First-principles data

| Compound | Symmetry | System | expt. | Method | Remark | Result |
|---|---|---|---|---|---|---|
| NaPSe2 | R-3m, rhombohedral | - | - | GGA-PBEsol | doubtful | static ε_r 146.6 |
| AlCo2Si2 | P-3m1, trigonal | +2% biaxial strain in the (0001) plane | - | r²SCAN | - | lowest zone-center optical phonon frequency (negative if imaginary) 204.1 cm^-1 |
| ordered LaMo0.5W0.5N3 | Pm, monoclinic | - | - | HSE | doubtful: the cell and its end members may not have kept one structure | energy relative to the composition-weighted average of LaWN3 and LaMoN3 in their Pmc21 forms 4.050 meV/atom |
| NaLiTe | F-43m | - | - | HSE | - | calculated electronic band gap 3.35 eV |
| Rb2Ca2SbBi | P4mm, tetragonal | +1.5% uniaxial strain along [100] | - | r²SCAN | - | cell parameter along the c axis 8.518 Å; calculated density 3.795 g cm⁻³; average nearest-neighbor distance 3.374 Å; minimum distance from Rb to its nearest neighbors 3.750 Å; largest Rb–ligand distance in the first coordination shell 4.768 Å; mean ε_trans -0.304 % |
| ordered Mg0.25Hg0.25Zn0.5Se | I-42m, tetragonal | - | - | SevenNet-0 (machine-learned potential) | - | atomic volume 26.2 Å3/atom |
| rock salt zirconium nitride | - | -3% biaxial strain in the (111) plane | ZrN (Fm-3m): plasma energy = 8.08 eV (film, Drude-Lorentz fit to a published dielectric function), plasma energy = 7.66 eV (film, 295 K, Drude-Lorentz fit to published optical spectra) | LDA | - | electronic density of states near the Fermi level (within about 0.2 eV) 0.303 states/eV per atom; average Fermi velocity 10.27 10⁵ m/s; Drude ħω_p (rms average over x, y and z) 8.868 eV; basal-plane Drude plasma energy ħω_p 8.943 eV; unscreened plasma frequency along c 8.717 eV; ρ_0λ averaged over transport directions 6.801 10⁻¹⁶ Ω m² |
| ZnIn2Se4 | P-42m | - | - | GGA-PBEsol | - | C13 30.63 GPa; C33 53.50 GPa; C44 29.22 GPa; ν_H 0.276; polycrystalline longitudinal sound velocity 3.458 km/s; polycrystalline transverse sound velocity 1.923 km/s |
| epsilon-dititanium nitride | P4_2/mnm, tetragonal | - | - | HSE | - | electronic density of states near the Fermi level (within about 0.4 eV) 0.347 states/eV per atom |
| GaK3P2O8 | C2/m, monoclinic | - | - | r²SCAN | - | conduction-band effective mass 0.52 m_0 |
| NbP2 (niobium diphosphide) | C2/m, monoclinic | - | - | r²SCAN | - | calculated electronic band gap 0.00 eV |
| ZrSe2 (zirconium diselenide) | C2/m, monoclinic | - | - | GGA-PBEsol | without LO-TO splitting | highest Γ-point phonon frequency 264 cm^-1 |